Simulation summary

Task: estimate the PBEsol result for RbCrTe2O8 (space group P-3, No. 147).
Answer: average volume per atom 16.8 Å³ per atom

Experiment gives unstrained RhIn3 (P42/mnm) a = 6.983, c = 7.111 Å (single crystal, single-crystal XRD).
Q: What does r2SCAN give for RhIn3 (space group P42/mnm, No. 136) (+2.25% biaxial strain in the (110) plane)?
A: The unit-cell parameter a is 7.062 Å, the lattice constant c is 7.349 Å, the volumetric mass density is 8.112 g cm⁻³, the mean nearest-neighbour distance is 2.677 Å, the shortest In–X distance (X in the first shell) is 2.629 Å and the maximum first-shell In–neighbour separation r_max is 2.819 Å.

Q: What does HSE06 give for RhSeBr (space group P3m1, No. 156)?
A: The computed minimum direct energy gap is 2.150 eV.

Task: estimate the r2SCAN+D3(BJ) result for C6H2F4O2 (space group P21/c, No. 14) (remark: doubtful).
Answer: directionally averaged hole effective mass (harmonic mean) 7.755 m₀

Q: What does HSE06+D3(BJ) give for HfZrSeS5 (space group Pm)?
A: The computed Eg is 1.79 eV.

Task: estimate the r2SCAN result for K2Na3Br5 (space group C2/m).
Answer: conduction-band effective mass 0.37 m₀

Task: estimate the r2SCAN result for Cs2TaOI5 (space group I4mm, No. 107).
Answer: computed Eg 1.32 eV

Task: estimate the HSE06 result for Ba2GaAgO4 (space group P4/mmm) (on the lattice of Ba2ScAgO4).
Answer: C33 123.4 GPa, C44 22.85 GPa, Poisson's ratio νH in the Hill approximation 0.281, longitudinal sound velocity vl (polycrystalline) 4.161 km/s, transverse acoustic velocity vT in polycrystalline form 2.295 km/s and θD from the mean sound velocity 291.0 K

Task: estimate the LDA result for Co4IrNiAl2 (space group Cmmm).
Answer: magnetic moment per atom 0.32 μB/atom

Task: estimate the PBEsol result for ordered Mg0.75Hg0.25Te0.25Se0.75 (space group Ima2, No. 46).
Answer: average volume per atom 28.4 Å³ per atom

Q: What does r2SCAN give for YSi2 (space group C2/m)?
A: The incompressibility is 93 GPa.

Task: estimate the r2SCAN result for GdYO4 (space group C2/m, No. 12) (C2/m order with 64% unlike pairs) (remark: doubtful: it includes the strain energy of another functional's geometry).
Answer: formation energy from the elements -3.23 eV/atom

Task: estimate the r2SCAN result for ordered Sr0.5Ca0.5S2 (space group P4/nbm, No. 125).
Answer: strong-absorption onset (α = 10 μm⁻¹) 3.268 eV, reflectivity at 589 nm 18.63 %, n(589 nm) 2.519, optical extinction coefficient at a wavelength of 589 nm 0.000, n(193 nm) 2.049 and optical extinction coefficient at a wavelength of 193 nm 1.448

Q: What does PET-OMat-S (machine-learned potential) give for Mg3CdS4 (space group P-43m)?
A: The formation energy from the elements is -1.23 eV/atom.

Q: What does rVV10 give for C16H22Br6F2N2Pb (space group P-1, No. 2) (remark: doubtful: two programs disagree under rVV10)?
A: The directionally averaged hole effective mass (harmonic mean) is 1.993 m₀.

Q: What does rev-vdW-DF2 give for TiMo2S2Se4 (space group P3m1, No. 156)?
A: The density of states within about 0.2 eV of the Fermi energy is 0.283 states/eV per atom.

Q: What does PBEsol give for CaPdPb4 (space group Cmcm, No. 63)?
A: The density of states within about 0.4 eV of the Fermi energy is 0.485 states/eV per atom.

Task: estimate the SG4 result for CsLiZrF6 (space group P312, No. 149).
Answer: average high-frequency dielectric constant 2.024, directionally averaged long-wavelength refractive index 1.423 and birefringence Δn (ne − no) -0.004

Q: What does HSE06+D3(BJ) give for C6H18B3Cl6N3Ge3 (space group R3c, No. 161)?
A: The incompressibility is 10 GPa.

Task: estimate the PBEsol result for In6Se5 (space group C2/m, No. 12).
Answer: incompressibility 43 GPa

Task: estimate the HSE06 result for Zn2Si2P3Sb (space group C2) (on the lattice of Zn2Si2P3As).
Answer: conduction-band effective mass 0.30 m₀

Task: estimate the r2SCAN+rVV10 result for C6H10F6N2Si (space group P2/c, No. 13).
Answer: conduction-band effective mass 2.36 m₀

Q: What does r2SCAN give for CuGe4Se3Te2 (space group I4mm) (at 1 GPa)?
A: The relative volume change is -2.027 %.

Q: What does PBEsol give for MgMnCo2 (space group R-3m) (remark: doubtful)?
A: The incompressibility is 151 GPa.